We ran r2SCAN on a (110) slab of Cs3H2F (I4/mmm) (12.2 Å film) and found that its calculated band gap is 2.9 eV. When cadmium incorporated on the indium sublattice (site 2 of 4) in In4NAs3 (P2_1) (1 in 16) is calculated with HSE06, the calculated gap between filled and empty levels is 0.000 eV. We ran PBEsol on the (100) surface of HfMn2P2 (I4/mmm) (5.7 Å film) and found that its net moment is 0.4 μB per atom. When a neutral interstitial hydrogen atom in Hg2Cd2Se3Te (P3m1) (32-atom cell, from the pure elements) is calculated with PBEsol (remark: doubtful: the cell, or its vacuum, may be too small for this result), the defect formation energy is 0.9 eV. We ran HSE06 on NiCo2B (I-4) (remark: doubtful: it includes the strain energy of another functional's geometry) and found that its energy of formation is -0.1 eV per atom. When indium incorporated on the germanium sublattice (site 1 of 3) in MnCu3La2Ge4 (C222) (1 in 12) is calculated with PBEsol, the density of states within about 0.4 eV of the Fermi level is 0.450 states/eV per atom, the spin polarisation near the Fermi level is -10.56 % and the largest spin moment on one atom is 3.346 μB. When a neutral strontium-site vacancy in SnHfSr2O6 (P2_1/c) (40-atom cell) is calculated with PBEsol, the net spin moment of the cell is 1.998 μB and the largest spin moment on one atom is 0.153 μB. We ran PBEsol+DMFT on La2NiS (Cmcm) and found that its largest lasting moment of a d shell in the paramagnet is 0.055 μB, its largest instantaneous moment of a d shell is 1.012 μB and its mass enhancement of the quasiparticles is 1.094. When Ca4Ga2Al (R-3m) is calculated with PBEsol+D3(BJ), the density of states within about 0.2 eV of the Fermi level is 0.575 states/eV per atom. We ran r2SCAN on Ga4InSb5 (Imm2) and found that its calculated band gap is 0.2 eV. When PtHfSr (P4/nmm) is calculated with LDA, the density of states within about 0.2 eV of the Fermi level is 0.859 states/eV per atom. When cobalt incorporated on the manganese sublattice in Rh5MnSc2B2 (P4/mbm) (1 in 4) is calculated with r2SCAN (remark: not the ground state), the density of states within about 0.4 eV of the Fermi level is 0.354 states/eV per atom, the spin polarisation near the Fermi level is 17.64 %, the net spin moment of the cell is 16.33 μB and the largest spin moment on one atom is 4.088 μB. When Pd substituting for Rh in Ca4RhAg3 (R-3m) (1 in 4) is calculated with r2SCAN, the density of states within about 0.4 eV of the Fermi level is 0.501 states/eV per atom. When VIr2 (I41/amd) is calculated with r2SCAN, the density of states within about 0.4 eV of the Fermi level is 0.706 states/eV per atom, the spin polarisation near the Fermi level is 29.49 % and the largest spin moment on one atom is 0.560 μB. When Ir4Co4RhTi3 (P2/m) is calculated with PBEsol+SOC, the density of states within about 0.4 eV of the Fermi level is 1.114 states/eV per atom, the largest spin moment on one atom is 0.606 μB and the largest orbital moment on one atom, in size is 0.041 μB. When Al2PAs (I-42d) is calculated with HLE16 (remark: doubtful), the mean electron mass is 0.43 electron masses. We ran r2SCAN on a (100) thin film of Pt3Nb (about 9 Å thick) and found that its density of states within about 0.2 eV of the Fermi level is 0.595 states/eV per atom. As measured, VYO4 (I41/amd) has an optical gap of 3.78 eV (at an unstated temperature, by optical absorption, on a single crystal). When nickel incorporated on the vanadium sublattice in scheelite-type VYO4 (I4_1/a) (25% Ni) is calculated with r²SCAN+rVV10 (remark: doubtful: the cells may be in different spin or electronic states, so their differences needn't come from the stated change), the calculated widest gap near the Fermi level is 0.834 eV and the calculated gap between filled and empty levels is 0.382 eV. We ran HSE12s on Sn5Ge3Si4 (Pm) and found that its density of states within about 0.4 eV of the Fermi level is 0.049 states/eV per atom. We ran PBEsol on CuScGe (P31m) and found that its density of states within about 0.4 eV of the Fermi level is 0.228 states/eV per atom. When a neutral copper antisite on the aluminum site (site 5 of 5) in Al5Cu5Ag2 (P3m1) (48-atom cell, from the pure elements) is calculated with OFR2 (remark: doubtful: it includes the strain energy of another functional's geometry), the defect formation energy is -0.4 eV. We ran PBEsol+DMFT on nickel incorporated on the gallium sublattice in GaS (R-3m) (1 in 14) and found that its largest lasting moment of a d shell in the paramagnet is 0.798 μB and its largest instantaneous moment of a d shell is 1.087 μB. When a (11-20) slab of AgAuMgBa (R3m) (9.5 Å film) is calculated with optB86b-vdW (remark: doubtful: it includes the strain energy of another functional's geometry), the surface energy is 0.8 J/m². We ran HSE06+D3 on a two-dimensional (2D) nanosheet of CuC4N2H4Cl2 (C2/m) (1 layer) and found that its net moment is 0.1 μB per atom. When Ga4In2TeS3Se2 (Cm) is calculated with rev-vdW-DF2, the energy of formation is -0.5 eV per atom. When a (110) slab of Mo3Ta2 (P4/mmm) (9.0 Å film) is calculated with EAM (force field), the surface energy is 2.2 J/m². We ran MACE-MPA-0 (machine-learned potential) on Ag2In2GeO6 (C2/m) and found that its volume is 16 Å³ per atom. When Al3PdMg3Ge2 (P-62m) is calculated with PET-OMat-S (machine-learned potential), the lowest optical phonon at the zone centre (negative if imaginary) is 113.6 cm⁻¹. When a (110) slab of Ag2V3 (I4/mmm) (6.4 Å film) is calculated with HISS, the calculated band gap is 0.0 eV. As measured, Au2Nb3 (I4/mmm) has a = 3.38, c = 15.18 Å (diffraction). We ran r2SCAN on Au2Nb3 (I4/mmm) and found that its lattice constant a is 3.402 Å and its lattice constant c is 15.28 Å. We ran PBEsol on Al2FeLiO6 (C2/m) (remark: not the ground state) and found that its volume is 10 Å³ per atom. We ran CHGNet 0.3.0 (machine-learned potential) on a (001) slab of Pd2MgAs (Cmcm) (7.2 Å film) and found that its surface energy is 0.6 J/m².